AgCuAl3 (space group P3m1, No. 156) by DFT-PBEsol -> resistivity ρ at 300 K 12.0 micro-ohm cm
PtCu (space group P-6m2) by PBEsol+SOC -> volume 13.4 Å³/atom
Sc3BSn (space group Pm-3m, No. 221) by DFT (LDA) -> volume 18.8 Å³/atom [lab value: volume 19.10 Å³/atom (diffraction)]
CsO3Br (space group R3m, No. 160) by DFT-PBEsol -> Hill shear modulus 10.59 GPa, Hill-averaged Young's modulus 26.59 GPa, single-crystal elastic constant C11 38.58 GPa, single-crystal elastic constant C12 12.47 GPa, single-crystal elastic constant C13 9.86 GPa
ordered CuI0.25Br0.75 (space group P-43m, No. 215) by DFT-PBEsol -> longitudinal wave velocity of the polycrystalline aggregate 3.557 km/s, polycrystalline transverse sound velocity 1.568 km/s, θ_D from the mean sound velocity 185.5 K
zinc-blende silicon carbide by PBE0 -> computed energy band gap 3.19 eV [lab value: band gap 2.36 eV (3C, approximate)]
gamma titanium aluminide, uniaxial [110] strain of +2% by DFT-PBEsol -> mean density of states in a window of roughly ±0.2 eV centred on E_F 0.905 states/eV per atom, mean magnitude of the group velocity on the Fermi surface 3.717 10⁵ m/s, ħω_p (directional average) 4.889 eV, orientation-averaged ρλ product 8.678 10⁻¹⁶ Ω m², E(ε) − E(0) 2.605 meV per atom, stress along the uniaxial loading direction (positive for tension) 2.517 GPa
CaMg2Sb2 (space group P-3m1), at 1 GPa by PET-OMAD-S (machine-learned potential) -> average lattice thermal conductivity at room temperature 5.230 W/(m·K), lattice thermal conductivity perpendicular to the c axis at room temperature 5.144 W/(m·K), c-axis lattice thermal conductivity at room temperature 5.401 W/(m·K), lattice thermal conductivity (κ_xx + κ_yy + κ_zz)/3 at room temperature with one isotope per element 5.289 W/(m·K) [lab value: CaMg2Sb2 (P-3m1) at ambient pressure: thermal conductivity 4.55 W/(m K) (polycrystal, 295 K, laser flash)]